Ta₂CaO₆ (space group #123)
functional: PET-OMat-S (machine-learned potential)
volume per atom: 13.8 A^3/atom
experimental value: Ta2CaO6 (Pnma): volume = 12.41 Å³/atom (diffraction)